With r2SCAN meta-GGA, we obtain for monoclinic Sn<sub>2</sub>Si<sub>8</sub>GeC (Cm) a cell volume per atom of 20.6 A^3/atom. With DFT (PBEsol), we obtain for cubic HfPdNiAl (F-43m) a cell volume per atom of 14.9 A^3/atom. Experiment gives Li2CuSn (F-43m) a volume of 15.49 Å³/atom (diffraction). Calculations on Li2CuSn (F-43m) with DFT (PBEsol) yield a cell volume per atom of 15.0 A^3/atom. With Stillinger-Weber (force field), we obtain for tetragonal ordered Cd<sub>0.25</sub>Zn<sub>0.75</sub>Te (P-4m2) (under biaxial strain of +1.6% in the (001) plane) a cell volume per atom of 30.1 A^3/atom. With r2SCAN meta-GGA, we obtain for MgAu2Al (Fm-3m) a cell volume per atom of 16.6 A^3/atom. In experiments on BaO2 (I4/mmm), the volume is 16.33 Å³/atom (diffraction). With r2SCAN meta-GGA, we obtain for BaO2 (Cmcm) a cell volume per atom of 20.6 A^3/atom. With r²SCAN+D3(BJ), we obtain for trigonal ordered Hf<sub>0.5</sub>Zr<sub>0.5</sub>S<sub>0.75</sub>Se<sub>1.25</sub> (P3m1) (under biaxial strain of +3% in the (0001) plane) a cell volume per atom of 25.4 A^3/atom. Calculations on trigonal Cs<sub>2</sub>PbF<sub>6</sub> (P-3m1) with DFT-LDA yield a cell volume per atom of 17.9 A^3/atom. With HSE06 hybrid DFT, we obtain for Ga2Al3P2Sb3 (R3m) (at 6 GPa) a cell volume per atom of 23.5 A^3/atom. Calculations on tetragonal MgScSi<sub>2</sub> (P4/mmm) with DFT-LDA yield a cell volume per atom of 16.2 A^3/atom. With WC, we obtain for orthorhombic Ti<sub>2</sub>RuAl (Immm) a cell volume per atom of 15.0 A^3/atom. Calculations on rhombohedral ordered Cd<sub>0.5</sub>Mg<sub>0.5</sub>Se<sub>0.25</sub>Te<sub>0.75</sub> (R3m) with r2SCAN meta-GGA yield a cell volume per atom of 32.7 A^3/atom. With DFT (PBEsol), we obtain for cubic FeIr<sub>7</sub> (Fm-3m) (remark: not the ground state) a cell volume per atom of 13.8 A^3/atom. With Stillinger-Weber (force field), we obtain for rhombohedral ordered Cd<sub>0.5</sub>Zn<sub>0.5</sub>S (R3m) a cell volume per atom of 22.1 A^3/atom. Calculations on trigonal Nb<sub>3</sub>Ti<sub>2</sub>Mo<sub>4</sub> (P-3m1) with DFT (PBEsol) yield a cell volume per atom of 16.0 A^3/atom. In the lab, MgO (Fm-3m) shows a volume of 9.31 Å³/atom (296 K, diffraction). With DFT (PBEsol), we obtain for rock-salt MgO a cell volume per atom of 9.3 A^3/atom.